Calculated properties

gray arsenic in No. 166 was studied in r2SCAN+D3(BJ), where its lattice constant a equals 3.759 Å, its c-axis lattice parameter equals 10.54 Å, its crystal density equals 5.784 g cm⁻³, its average nearest-neighbor distance ⟨dNN⟩ equals 2.517 Å, its d_min(As–first shell) equals 2.517 Å and its d_max from As to its first coordination shell equals 2.517 Å. As measured, it has a = 3.76, c = 10.555 Å (arsenic structure, 299 K, X-ray diffraction) and a density of 5.73 g/cm³ (grey, 293 K).
CrInTe4 in P2/m (on the lattice of CrAuTe4) was studied in r²SCAN, where its total magnetic moment per atom equals 0.00 Bohr magnetons per atom.
Within MS2, orthorhombic FeCoPtPd in No. 47 (remark: doubtful: it includes the strain energy of another functional's geometry) is found to have an E_form of -0.21 eV/atom.
Within rVV10, C4H4FN3O in P21/c (at 6 GPa) (remark: doubtful: the cell isn't fully relaxed) is found to have a calculated E_gap of 2.96 eV.
trigonal CsRbPdSi2 in No. 156 was studied in LDA, where its bulk modulus B equals 22 GPa.
tetragonal BaSr2SnO in No. 123 was studied in MS1, where its V/N equals 29.6 Å³/atom.
tetragonal Zr2Si (dizirconium silicide) in No. 140 (under uniaxial strain of +1.5% in the [001] direction, other dimensions fixed) was studied in HSE06, where its calculated E_gap equals 0.00 eV. As measured, unstrained Zr2Si (tetragonal, I4/mcm) has a band gap of 0 eV (metallic, no gap).
Within rev-vdW-DF2, trigonal Ta2WVTe8 in No. 156 (+0.8% (0001) biaxial strain) (remark: doubtful) is found to have a total magnetic moment per atom of 0.07 Bohr magnetons per atom.
Within PBEsol, tetragonal Ca2MgHgBi4 in No. 119 is found to have a V/N of 27.8 Å³/atom.
Within LDA, SrRuO3 in P21/m is found to have a V/N of 12.0 Å³/atom. In the lab, SrRuO3 (Pnma) shows a volume of 12.08 Å³/atom (diffraction).
orthorhombic In4CSeS in No. 74 was studied in PET-MAD-S 1.6 (machine-learned potential), where its E_form equals 0.15 eV/atom.
orthorhombic C6H13ClN2 in No. 36 (at a pressure of 3 GPa) was studied in r2SCAN+D3(BJ), where its calculated lowest direct bandgap equals 5.245 eV.
Within PBEsol, Ca2Co2CuO5 in Amm2 (+1% biaxial strain in the (001) plane) is found to have a largest on-site spin moment of 1.524 Bohr magnetons.
monoclinic Fr3CuAg2As2 in No. 12 was studied in HSE06, where its E_form equals -0.34 eV/atom.
cubic Ti4Rh4Bi3As in No. 215 was studied in r²SCAN, where its E_form equals -0.68 eV/atom.
Within OFR2, trigonal La2N3 in No. 164 is found to have a DOS within ~0.2 eV of EF of 1.387 states/eV per atom.